DFT results

Compound	Symmetry	Case	measured	Method	Remark	Result
tetragonal boron antimonide	I4/mmm, no. 139	-	-	DFT (LDA)	doubtful	mean density of states in a window of roughly ±0.4 eV centred on EF 0.402 states/eV per atom
orthorhombic Fe₂CoPt	Amm2, no. 38	-1.5% [001] uniaxial strain	-	DFT-PBE	-	total magnetic moment per atom 1.86 μB/atom
hexagonal MoReSe₄	P6̄m2, no. 187	-	-	PBE+D3(BJ)	-	lattice parameter a 3.254 Å; unit-cell parameter c 12.63 Å; volumetric mass density 8.573 g/cm3; average nearest-neighbor distance 2.525 Å; min. Se–1NN distance 2.524 Å; first-shell Se bond distance (max.) 2.526 Å
rhombohedral Co₄Al₃Si	R3, no. 146	under biaxial strain of -0.8% in the (0001) plane	-	DFT-PBE	-	calculated band gap 0.00 eV
trigonal LiCaGaAs₂	P3m1, no. 156	under biaxial strain of -2.4% in the (0001) plane	-	DFT-PBEsol	without LO-TO splitting	highest Γ-point phonon frequency 409 1/cm
cubic Cs₂NaNiF₆	Fm3̄m, no. 225	-	-	SevenNet-l3i5 (machine-learned potential)	-	lowest q = 0 optical phonon frequency ν_opt (minus sign if imaginary) 68.02 1/cm
zinc-blende cadmium selenide	F4̄3m, no. 216	-	CdSe (P63mc): volume 28.05 Å³/atom (diffraction)	RPBE	-	volume 31.7 Å³/atom
tetragonal Pb₂HfZrO₆	P4/mmm, no. 123	-	-	DFT-PBEsol	-	lattice parameter a 4.125 Å; unit-cell parameter c 8.252 Å; volumetric mass density 9.227 g/cm3; average nearest-neighbor distance 2.228 Å; min. Pb–1NN distance 2.909 Å; first-shell Pb bond distance (max.) 2.925 Å